{"formula": "NaTl-type LiZn", "sg": "Fd-3m", "case": "+3.6% shear strain between [001] and [110]", "xc": "r²SCAN", "theoretical E_g [eV]": 0.00}
{"formula": "magnesia (MgO)", "case": "pressure: 3 GPa", "experiment": "MgO (Fm-3m) at ambient pressure: volume 9.34 Å³/atom (300 K, diffraction)", "xc": "PET-OMAD-S (machine-learned potential)", "mean atomic volume [Å³ per atom]": 9.2}
{"formula": "hafnium dibromide (HfBr2)", "sg": "Fm-3m", "xc": "r²SCAN", "remark": "doubtful", "average band velocity magnitude at E_F [10⁵ m/s]": 1.995}
{"formula": "ε-hafnium dihydride", "sg": "I4/mmm", "experiment": "volume 8.77 Å³/atom (diffraction)", "xc": "PET-OMAD-S (machine-learned potential)", "mean atomic volume [Å³ per atom]": 8.5}